Computed values

We ran SevenNet-l3i5 (machine-learned potential) on GaTa2C MAX phase ((0001) biaxial strain, ε = -2.4%) and found that its atomic volume is 14.1 Å³/atom.
In experiments on SrLiAs (Pnma), the volume is 23.13 Å³/atom (295 K, diffraction). We ran HSE06 hybrid DFT on SrLiAs (P4/nmm) and found that its atomic volume is 23.3 Å³/atom.
We ran HSE06 hybrid DFT on ordered ZnSe0.25Te0.75 (Pmm2) and found that its atomic volume is 27.4 Å³/atom.
We ran r2SCAN meta-GGA on ZnBe4Se5 (I-4m2) and found that its atomic volume is 18.2 Å³/atom.
In experiments on NiTa2 (I4/mcm), the volume is 15.69 Å³/atom (diffraction). When NiTa2 (Fmmm) is calculated with rVV10, the atomic volume is 16.1 Å³/atom.
When GeTe3 (P4/mmm) is calculated with MS-PBEl, the atomic volume is 29.4 Å³/atom.
When YLi2NaAs2 (P-3m1) is calculated with MACE-MPA-0 (machine-learned potential), the atomic volume is 19.3 Å³/atom.
When MoW2 (P4/mmm) is calculated with mBEEF, the atomic volume is 15.4 Å³/atom.
When ScRbGeBr6 (P312) is calculated with r2SCAN meta-GGA, the atomic volume is 36.7 Å³/atom.
When Sc3Sb2Se (Immm) is calculated with PET-OMAD-S (machine-learned potential), the atomic volume is 22.8 Å³/atom.
When CuNiTi4 (P4/mmm) is calculated with HSE06 hybrid DFT, the atomic volume is 14.9 Å³/atom.
When Nb3WO8 (Pm-3m) (+1.6% uniaxial strain along [111]) is calculated with DFT-LDA, the atomic volume is 9.9 Å³/atom.
When Nb2Ta3MoC3 (P3m1) is calculated with r2SCAN meta-GGA, the atomic volume is 13.7 Å³/atom.
We ran PET-MAD-S 1.6 (machine-learned potential) on Ga2InN3 (Imm2) ((100) biaxial strain, ε = +1%) and found that its atomic volume is 12.8 Å³/atom.
We ran HSE06 hybrid DFT on BaCa3S4 (P4/mmm) and found that its atomic volume is 26.0 Å³/atom.
When RbTlI2O6 (Pm) is calculated with SevenNet-l3i5 (machine-learned potential), the atomic volume is 19.7 Å³/atom.
When GaIrRuV (F-43m) (under 4.5 GPa) is calculated with r2SCAN+rVV10, the atomic volume is 13.3 Å³/atom.
We ran MACE-MPA-0 (machine-learned potential) on IrMnMoSi (Imm2) and found that its atomic volume is 13.4 Å³/atom.
When InCo2Zn (P4/mmm) is calculated with DFT (PBEsol), the atomic volume is 13.0 Å³/atom.
We ran DFT (PBEsol) on TaRuIrAl (Pmmm) and found that its atomic volume is 14.6 Å³/atom.
When ordered ReSTe0.75Se0.25 (R3m) is calculated with rev-vdW-DF2, the atomic volume is 21.1 Å³/atom.
When LaKSe2 (P-3m1) is calculated with PET-OMAD-S (machine-learned potential), the atomic volume is 31.9 Å³/atom.
Experiment gives AuCu (P4/mmm) a volume of 14.39 Å³/atom (diffraction). When AuCu (P-6m2) is calculated with vdW-DF2, the atomic volume is 17.3 Å³/atom.
When CsRbH2I4 (I422) is calculated with TPSSh, the atomic volume is 43.3 Å³/atom.